Computed values

formula & space group & system & method & remark & result & measured \\
\hline
NbAl & I41/amd & - & r2SCAN & - & phonon-induced electrical resistivity parallel to the basal plane at 300 K 31.64 μΩ cm; c-axis electron-phonon resistivity at 300 K 14.49 μΩ cm; electron-phonon coupling strength λ 0.398; mean free path l$_{e}$ of conduction electrons at 300 K 6.028 nm & - \\
tetragonal Ga$_{3}$P$_{2}$Sb & I$\bar{4}$m2, tetragonal & - & PBEsol & - & modulus of rigidity (Hill average) 42.60 GPa; VRH Young's modulus 106.5 GPa; second-order elastic constant C$_{11}$ 137.7 GPa; second-order elastic constant C$_{12}$ 24.91 GPa; second-order elastic constant C$_{13}$ 50.44 GPa & - \\
tetragonal B$_{2}$NP & P$\bar{4}$m2, tetragonal & - & r2SCAN & - & cell parameter a 2.902 Å; c-axis lattice parameter 4.136 Å; ρ 3.175 g cm⁻³; average nearest-neighbor distance ⟨d$_{NN}$⟩ 1.738 Å; shortest N–X distance (X in the first shell) 1.688 Å; longest N–X distance (X = first-shell neighbor) 1.688 Å & - \\
zinc-blende aluminum arsenide & - & on the lattice of GaAs & HSE06@PBE & - & calculated band gap 2.1 eV & unstrained AlAs (F-43m): band gap = 2.16 eV (298 K) \\
cubic zinc sulfide & - & +2.4% biaxial strain in the (001) plane, other dimensions held & HSE06@PBE & - & calculated band gap 3.1 eV & unstrained ZnS (zinc-blende, F-43m): band gap = 3.67 eV (298 K, direct, optical absorption) \\
tetragonal ZrWAl$_{6}$ & P4/mmm, tetragonal & - & SevenNet-l3i5 (machine-learned potential) & - & bulk modulus B$_{0}$ 128 GPa & - \\
hcp magnesium & - & +4.5% biaxial strain in the (10-10) plane & PBE+rVV10L & without LO-TO splitting & highest-frequency Γ mode without LO–TO splitting 214 1/cm & unstrained Mg (hcp, P63/mmc): highest zone-centre phonon = 7.23 THz (290 K, Γ3+ mode, from force-constant fit to measured phonon data) \\
B2 VRu & Pm-3m & - & PBEsol & without LO-TO splitting & highest-frequency Γ mode without LO–TO splitting 91 1/cm & - \\
L12 TiPd$_{3}$ & - & - & LDA+SOC & - & E$_{form}$ -0.7 eV per atom & TiPd3 (P63/mmc): formation enthalpy = -260 kJ/mol \\
hexagonal HfP$_{2}$ (hafnium diphosphide) & P6/mmm, hexagonal & - & LDA & - & electronic DOS in a window of about ±0.2 eV centered on the Fermi energy 0.620 states/eV per atom; avg. Fermi velocity v$_{F}$ 7.228 10⁵ m/s & - \\
rhombohedral B$_{2}$AsSb & R3m, rhombohedral & - & PBEsol & - & average electron effective mass 0.30 m_e & - \\
hcp silver & - & - & LDA & - & electronic DOS in a window of about ±0.2 eV centered on the Fermi energy 0.276 states/eV per atom; avg. Fermi velocity v$_{F}$ 12.88 10⁵ m/s & - \\